DFT results

formula & space group & case & theory & calculated band gap [eV] & lab value \\
\hline
BaZn2O3 & Cmc21 & - & G0W0 with spin-orbit coupling & 4.01 & - \\
Hg₃In₂Se₆ & R3 & - & G0W0 with spin-orbit coupling & 0.93 & - \\
Hf2Nb3Si4 & P21/c & - & r2SCAN & 0.00 & - \\
Ti12Al12Si12H & Amm2 & no spin & r2SCAN & 0.00 & - \\
MgPdIn₄ & I4/mcm & - & r2SCAN & 0.00 & - \\
ordered Sc₁.₅In₀.₅N & P6₃/mmc & - & HSE06 & 0.00 & - \\
La24ThTi11O60 & Pm & - & r2SCAN & 3.78 & - \\
UIr₂Ge₂ & P4/nmm & - & r2SCAN & 0.00 & - \\
Be₈Cd₇PbGe₁₆P₃₂ & I4̄ & - & HSEsol & 0.41 & - \\
Y₂GaSi & P2₁/m & - & r²SCAN+rVV10 & 0.00 & - \\
Ba3Pd2Zn7 & I4/mmm & - & r2SCAN & 0.00 & - \\
KMgBi & P4/nmm & - & HSE06 & 1.00 & band gap = 0.02 eV (single crystal, 5.2 K, scanning tunnelling spectroscopy) \\
Mg4TeSe2S & P-4m2 & - & HSE06 & 2.86 & - \\
ZrNi₄Sn & F4̄3m & - & PBEsol & 0.00 & - \\
Sr₇GeNb₁₆O₃₂ & Cm & - & r²SCANh & 0.69 & - \\
Cu2InAlTe4 & I-4 & - & HSE06+D3 & 1.75 & - \\